{"compound": "C5H5Cl3Ti", "space_group": "P21/m", "system": "at 2 GPa", "method": "HSE06+D3(BJ)", "volume [Å³/atom]": 12.4, "measured": "C5H5Cl3Ti (P21/m) at ambient pressure: volume = 14.71 Å³/atom (296 K, diffraction)"}
{"compound": "tetragonal Pt8Sn", "space_group": "I4/mmm, no. 139", "method": "SG4", "volume [Å³/atom]": 15.4}
{"compound": "cubic TaCo2", "space_group": "Fd-3m, no. 227", "method": "DFT (r2SCAN)", "remark": "doubtful", "volume [Å³/atom]": 12.8, "measured": "volume = 12.59 Å³/atom (diffraction)"}
{"compound": "Al2NP", "space_group": "Pmma", "method": "r2SCAN+D3(BJ)", "volume [Å³/atom]": 14.1}
{"compound": "Sc3CoGa3Ge2", "space_group": "P-62m", "method": "PET-OMat-S (machine-learned potential)", "volume [Å³/atom]": 17.1}
{"compound": "monoclinic Lu2OS2", "space_group": "P2_1/c, no. 14", "system": "under an applied pressure of 2.5 GPa", "method": "DFT-PBEsol", "volume [Å³/atom]": 17.3}
{"compound": "CoPtNi4", "space_group": "C2/m", "method": "EAM (force field)", "volume [Å³/atom]": 11.3}
{"compound": "Hf2Co3Ni4", "space_group": "C2/m", "method": "SevenNet-l3i5 (machine-learned potential)", "volume [Å³/atom]": 12.8}